Computed values

| crystal | symmetry | case | theory | remark | cell volume per atom [Å^3/atom] | experimental value |
|---|---|---|---|---|---|---|
| LaYbH$_2$O$_4$ | Pm, monoclinic | under biaxial strain of -2.4% in the (100) plane | PET-OMat-S (machine-learned potential) | - | 11.7 | - |
| Nb$_4$Mn$_4$Ni$_4$Tl$_3$Ga | P$\bar{4}$3m, cubic | - | LDA | not the ground state; doubtful | 14.0 | - |
| InTlF$_6$ | R$\bar{3}$, rhombohedral | - | LDA | - | 13.4 | - |
| InGaAl6Sb8 | Cm | - | SevenNet-l3i5+D3(BJ) (machine-learned potential) | - | 29.7 | - |
| Fe3Co3Pt2 | Fmmm | -0.75% biaxial strain in the (010) plane | EAM (force field) | - | 11.8 | - |
| C$_6$H$_8$Cl$_2$N$_2$Pt | P2/c, monoclinic | - | rVV10 | - | 11.3 | volume = 11.66 Å³/atom (296 K, diffraction) |
| orthorhombic tungsten monoboride | - | -0.8% strain applied along the [010] axis | PET-OMat-S (machine-learned potential) | - | 10.5 | unstrained WB (I41/amd): volume = 10.27 Å³/atom (diffraction) |
| V2WO8 | P1 | P1 order with 30% unlike pairs | PBEsol | - | 12.6 | - |
| CuNi$_3$Sn$_3$ | Cm, monoclinic | - | PET-OMat-S (machine-learned potential) | - | 17.0 | - |
| In$_5$AlN$_4$Sb$_2$ | Pmm2, orthorhombic | - | PET-OMat-S (machine-learned potential) | - | 20.1 | - |
| Ti$_4$Al$_2$CN | P$\bar{3}$1m, trigonal | under 20 GPa pressure | PET-OMAD-S (machine-learned potential) | - | 11.8 | - |
| W$_2$CoPt$_2$Ni | P4mm, tetragonal | - | r²SCAN | - | 13.9 | - |
| Ba$_2$PdIn$_7$ | P$\bar{4}$m2, tetragonal | - | PBEsol | - | 27.7 | - |
| Ta$_6$MoW$_4$Co | Imm2, orthorhombic | - | r²SCAN | - | 16.4 | - |
| In$_2$AlP$_3$ | Cmcm, orthorhombic | - | MACE-MPA-0 (machine-learned potential) | - | 19.5 | - |
| NaLiAgF$_6$ | P$\bar{3}$1c, trigonal | - | PBEsol | - | 13.1 | - |